Calculations on a 2D sheet of ZrMnPTe2 with DFT (LDA) (remark: doubtful) yield a vacuum work function of 4.74 eV.
Calculations on monoclinic hafnium(IV) oxide (+1.5% biaxial strain in the (100) plane) with revTPSS yield a calculated lowest direct bandgap of 4.090 eV. In experiments on unstrained HfO2 (monoclinic, P21/c), the smallest direct gap is 5.61 eV (powder, 300 K, diffuse reflectance).
With DFT (LDA), we obtain for rhombohedral Mg6CdSe3Te4 (R3m, no. 160) a harmonic average of the effective mass of holes over crystal directions of 0.342 m_0.
Calculations on a 2D sheet of WNBr with DFT-PBEsol yield a density of states within about 0.2 eV of the Fermi energy of 0.490 states/eV per atom.
Calculations on cubic LiGa3 (Pm-3m, no. 221) with DFT (LDA) (remark: without LO-TO splitting) yield a highest-frequency Γ mode without LO–TO splitting of 327 cm^-1.
Calculations on tetragonal PbLi2GeS4 (I-4, no. 82) (-3% biaxial strain in the (001) plane) with DFT-PBEsol yield a harmonic average of the effective mass of holes over crystal directions of 1.028 m_0, an energy relative to the unstrained structure of 4.415 meV atom⁻¹ and a mean in-plane stress σ∥ (positive = tensile) of -1.001 GPa.
With DFT (r2SCAN), we obtain for orthorhombic Rb2P3 (Fmmm, no. 69) a ΔHf of -0.57 eV per atom.
Calculations on Ta2O5 (Pmmn) (-1.5% biaxial strain in the (100) plane) with DFT-PBE yield an average volume per atom of 13.9 Å^3/atom. Measurements on unstrained Ta2O5 (Pmmm) find a volume of 12.73 Å³/atom (diffraction).
Calculations on tetragonal plumbous bromide (PbBr2) (P4_2/mnm, no. 136) with PET-OMAD-S (machine-learned potential) (remark: without LO-TO splitting) yield a highest-frequency Γ mode without LO–TO splitting of 144 cm^-1.
With CHGNet 0.3.0 (machine-learned potential), we obtain for hexagonal Ca2PH (P-6m2, no. 187) (at 6 GPa) an average volume per atom of 23.6 Å^3/atom.
With SevenNet-0 (machine-learned potential), we obtain for tetragonal NbSr2InO6 (P4/mmm, no. 123) a ΔHf of -2.52 eV per atom.
With PET-OMat-S (machine-learned potential), we obtain for orthorhombic ScYN2 (Imma, no. 74) a GH of 129.2 GPa, a Young's modulus (Voigt–Reuss–Hill average) of 309.3 GPa, an ω_max(Γ) of the simulation cell of 632.8 cm^-1, a ΔE vs. P4/mmm order of -15.30 meV atom⁻¹, an isotropic Poisson ratio (VRH) of 0.197 and a speed of sound (longitudinal, polycrystalline) of 8.192 km s⁻¹.
Calculations on NbMo4 (Fmmm) with DFT-PBE yield a calculated band-gap energy of 0.00 eV.
Calculations on tetragonal TaBiBa2O6 (P4/mmm, no. 123) (on the lattice of Sr2BiTaO6) with AM05 yield a calculated band-gap energy of 0.00 eV. When TaBiBa2O6 (R-3) is measured, the band gap is 3.2 eV (film, 40 nm, optical absorption).
With PET-OMat-S (machine-learned potential), we obtain for cubic AlPtZrHf (F-43m, no. 216) a min. optical phonon freq. at Γ (imag. as negative) of 82.89 cm^-1.
With DFT-PBE, we obtain for a 2D sheet of ordered Hf0.8Zr0.2S2 (+1% uniaxial strain in its plane, at right angles to a shortest lattice vector) a calculated lowest direct bandgap of 1.181 eV.
With GFN1-xTB (tight binding), we obtain for h-boron nitride (P6_3/mmc, no. 194) (+5.4% shear strain between [1-100] and [11-20]) a conduction-band effective mass of 0.72 m_0.
With DFT-PBE, we obtain for BaTiO3 (P63/mmc) an average volume per atom of 15.0 Å^3/atom. Experiment gives BaTiO3 (R3m) a volume of 12.83 Å³/atom (diffraction).
With PET-OMat-S (machine-learned potential), we obtain for alpha-trisilicon tetranitride an average volume per atom of 10.7 Å^3/atom. Experiment gives Si3N4 (P31c) a volume of 10.49 Å³/atom (diffraction).
Calculations on a sheet of HfSe2 (on the lattice of HfS2) with DFT-PBE yield an electron affinity of 5.02 eV.
Calculations on rhombohedral elemental antimony (started as R-3m) with DFT-PBE (remark: doubtful) yield a density of states within about 0.4 eV of the Fermi energy of 0.203 states/eV per atom.
With GFN1-xTB (tight binding), we obtain for orthorhombic ordered Ge0.25Si0.75 (Pmn2_1, no. 31) (-1.5% biaxial strain in the (001) plane) (remark: doubtful: the gap is so narrow that the bands may be inverted) a conduction-band effective mass of 0.32 m_0.
With PET-OMat-S (machine-learned potential), we obtain for Pb2ScVO6 (P4/mmm) (remark: without LO-TO splitting) a highest-frequency Γ mode without LO–TO splitting of 704 cm^-1.
With GW (G₀W₀@PBE), we obtain for ZrO2 (P42/nmc) (-1.2% biaxial strain in the (110) plane) a calculated band-gap energy of 5.42 eV. In experiments on unstrained ZrO2 (tetragonal, P42/nmc), the band gap is 5.8 eV.
Calculations on a 2D sheet of tin(IV) oxide (SnO2) with DFT (r2SCAN) (remark: without LO-TO splitting) yield a highest-frequency Γ mode without LO–TO splitting of 568 cm^-1.
With PW91, we obtain for rhombohedral Cu3TeS3Cl (R3m, no. 160) (+1% biaxial strain in the (11-20) plane) a conduction-band effective mass of 0.38 m_0.
With DFT-PBEsol, we obtain for monoclinic ScY3Si6N8O6 (Cm, no. 8) (+1% uniaxial strain along [100]) an energy relative to the unstrained structure of 0.959 meV atom⁻¹ and a uniaxial stress (tension positive) of 2.844 GPa.
With DFT-PBE, we obtain for 3C-carborundum (F-43m, no. 216) an average volume per atom of 10.5 Å^3/atom. Experimentally, it has a volume of 10.35 Å³/atom (diffraction).
Calculations on RuPdGe2 (Pmn21) (+0.75% biaxial strain in the (100) plane) with RPBE yield an energy relative to the unstrained structure of 1.423 meV atom⁻¹ and a mean in-plane stress σ∥ (positive = tensile) of 1.957 GPa.
Calculations on cubic ordered In0.75Al0.25N (P-43m, no. 215) with DFT-PBEsol yield a crystallographic density Dx of 6.306 g/cm^3, a mean nearest-neighbour distance of 2.007 Å, a lattice parameter a of 4.828 Å and a mean In-site bond distance (CN = 4) of 2.154 Å.
With DFT-PBE, we obtain for LuNbO4 (P2/c) a crystallographic density Dx of 7.722 g/cm^3, a mean nearest-neighbour distance of 1.967 Å, a lattice parameter a of 5.062 Å, a b lattice parameter of 5.391 Å, a lattice constant c of 5.254 Å and an angle between the a and c axes of the conventional cell of 95.45 °.
With DFT (r2SCAN), we obtain for monoclinic VTa4CN4 (Cm, no. 8) (+1.5% uniaxial strain along [001]) a lattice parameter a of 12.38 Å, a b lattice parameter of 2.924 Å, a lattice constant c of 5.904 Å, a crystallographic density Dx of 13.16 g/cm^3, a mean nearest-neighbour distance of 2.178 Å and a shortest C–neighbor distance in the first coordination shell of 2.177 Å.